At the GW (G₀W₀@r2SCAN) level, ordered AgInSe1.25S0.75 (P1) (+1% (001) biaxial strain) shows a theoretical smallest direct gap of 0.948 eV.
According to HSE06, Ga5AlP2Sb4 (C2) (-0.8% biaxial strain in the (001) plane) has a theoretical smallest direct gap of 1.297 eV.
According to HSE06, bismuth oxyselenide (Bi2O2Se) (I4/mmm) (+0.75% [001]/[100] shear strain) has a theoretical smallest direct gap of 2.184 eV, an energy relative to the unstrained cell of 0.041 meV/atom and a shear stress of 0.083 GPa.
At the HSE06 level, strontium arsenide (Sr3As2) (Fdd2) shows a theoretical smallest direct gap of 1.575 eV and a hole mass (harmonic mean over directions) of 1.907 m_e.
According to revTPSS, BaP3 (P21/c) has a theoretical smallest direct gap of 1.565 eV.
According to N12, Os2SrO6 (P63/mcm) (remark: doubtful: the gap is so narrow that the bands may be crossed or inverted) has a theoretical smallest direct gap of 0.093 eV.
At the HSE06 level, cubic strontium titanate (+4.5% [001]/[110] shear strain) shows a theoretical smallest direct gap of 3.477 eV, a median energy of the optical transitions of 8.606 eV, an energy relative to the unstrained cell of 9.476 meV/atom and a shear stress of 5.705 GPa. Measurements on unstrained SrTiO3 (cubic perovskite, Pm-3m) find a smallest direct gap of 3.77 eV (single crystal, 300 K, spectroscopic ellipsometry).
According to HSE06+D3(BJ), carbon dioxide (CO2) (Cmce) (under an applied pressure of 4 GPa) has a theoretical smallest direct gap of 9.419 eV.
At the B3LYP level, stannite CdCu2GeTe4 (-1.2% (001) biaxial strain) shows a theoretical smallest direct gap of 0.934 eV.
According to GW (G₀W₀@PBE), Ga2Ca3O6 (I4/mmm) (+2% axial strain in the [100] direction) has a theoretical smallest direct gap of 3.935 eV and a median energy of the optical transitions of 10.21 eV.
At the LC-ωPBE level, C3H7NO2 (P-1) (under an applied pressure of 1 GPa) shows a theoretical smallest direct gap of 13.45 eV.
At the r2SCAN+SOC level, PbZrN2 (R-3m) (on the lattice of CaZrN2) shows a theoretical smallest direct gap of 1.145 eV.
According to DSH, orthorhombic tridymite (silica) (C2221) (+1.6% (010) biaxial strain) has a theoretical smallest direct gap of 10.62 eV. As measured, unstrained SiO2 (P42/mnm) has an optical gap of 8.75 eV (single crystal, 290 K, optical absorption threshold).
According to HSE06, PbGe4S3Te2 (I4mm) has a theoretical smallest direct gap of 0.383 eV.
According to HSE06, ZrAl4GeS10 (Amm2) has a theoretical smallest direct gap of 1.585 eV and a hole mass (harmonic mean over directions) of 0.524 m_e.
According to GW (G₀W₀@HSE06), ordered MoS0.5SeTe0.5 (P3m1) has a theoretical smallest direct gap of 1.171 eV.
At the HSE06+D3 level, C18H8N4O2 (C2/m) (under an applied pressure of 4 GPa) shows a theoretical smallest direct gap of 2.564 eV.
According to HSE06, ordered Pb2ZnSe2.5Te0.5 (P3m1) (fixed Cd4Zn2Se5Te cell) has a theoretical smallest direct gap of 1.002 eV.
At the GW (G₀W₀@r2SCAN) level, Nb6Mg3O11 (P-3m1) (biaxially strained by +1.5% in the (10-10) plane, cell otherwise fixed) shows a theoretical smallest direct gap of 1.645 eV.
According to r2SCAN+SOC, M-Nb2O5 (I4/mmm) (+1% uniaxial strain along [110]) has a theoretical smallest direct gap of 2.472 eV. Measurements on unstrained Nb2O5 (orthorhombic T-phase, Pbam) find a band gap of 3.42 eV (powder, UV-vis spectroscopy).
According to HSE06, ordered In0.25Sc0.75N (R3m) has a theoretical smallest direct gap of 2.805 eV.
According to HSE06@PBE, AuRbH2S2 (Pm) has a theoretical smallest direct gap of 2.261 eV.
At the PBEsol+D3(BJ) level, C3H20N4Se10 (Fmm2) shows a theoretical smallest direct gap of 1.177 eV.
At the HSE06@PBE level, Zn2CdS3 (Cmc21) shows a theoretical smallest direct gap of 2.831 eV.
According to LDA, Rb3Cl2Br (P-3m1) has a theoretical smallest direct gap of 4.362 eV.
At the HSE06+D3(BJ) level, SbS2 (C2/m) (+3% (001) biaxial strain) shows a theoretical smallest direct gap of 1.691 eV.
According to HSE12, SnHf2Se6 (P-31m) has a theoretical smallest direct gap of 1.276 eV.
At the HSE06+D3(BJ) level, ruthenium tetroxide (RuO4) (C2/c) shows a theoretical smallest direct gap of 3.571 eV.
At the PBEsol level, Al2AgCuTe4 (P1) (+3% (001) biaxial strain) (remark: doubtful: the gap is so narrow that the bands may be crossed or inverted) shows a theoretical smallest direct gap of 0.038 eV.
At the HSE06 level, AgYSSe (P21) (under an applied pressure of 8 GPa) shows a theoretical smallest direct gap of 1.784 eV.
According to PBEsol, Cu4I3Cl (P-43m) (-1% biaxial strain in the (001) plane) has a theoretical smallest direct gap of 0.894 eV.
According to HSE12s, C2N2S3 (Pnma) (under an applied pressure of 8 GPa) has a theoretical smallest direct gap of 3.417 eV and a hole mass (harmonic mean over directions) of 1.571 m_e.